DFT results

HSE06 run on AlInGa₂N₃As in Cm, monoclinic (remark: doubtful) finished: formation energy = -0.3 eV per atom
SevenNet-l3i5 (machine-learned potential) run on GaAuBi₂ intermetallic in R3m, rhombohedral finished: bulk modulus = 41 GPa
HSE12s run on Mg2Si in Fm-3m finished: theoretical smallest direct gap = 2.552 eV; vs observed: smallest direct gap = 2.17 eV (roughly, at 77 K, by reflectivity)
HSE06+D3(BJ) run on Ti2S3Se in P-3m1, on the lattice of Hf2S3Se finished: theoretical band gap = 0.7 eV
SCAN+rVV10 run on calcium cadmium telluride Ca₄CdTe₅ in I4/mmm, tetragonal finished: theoretical smallest direct gap = 1.032 eV
HSE06 run on spinel Ni₂GeO₄ finished: volume = 10 Å³ per atom
r2SCAN+D3(BJ) run on GaS in R-3m, -1% uniaxial strain along [0001] (remark: without LO-TO splitting) finished: highest zone-center phonon = 369 cm⁻¹; vs observed: GaS (3R rhombohedral R-3m): highest zone-centre phonon = 362 cm⁻¹ (film, Raman)
HISS run on HfAlC2 in P4/mmm finished: theoretical band gap = 0.0 eV
PBEsol+DMFT run on TiZr3SSe7 in P3m1 finished: largest lasting moment of a d shell in the paramagnet = 0.000 μB, largest instantaneous moment of a d shell = 1.438 μB
HSE06+D3 run on TiP₂O₆F₂ in P3̄m1, trigonal, +0.75% biaxial strain in the (0001) plane finished: theoretical smallest direct gap = 4.065 eV, energy relative to the unstrained cell = 0.980 meV/atom, mean in-plane stress, positive in tension = 1.931 GPa
PBEsol run on CaLa₃Pd₂Zn₄ intermetallic in C2, monoclinic finished: volume = 22 Å³ per atom
PBEsol run on PdCu₄ intermetallic in I4/m, tetragonal (remark: without LO-TO splitting) finished: highest zone-center phonon = 233 cm⁻¹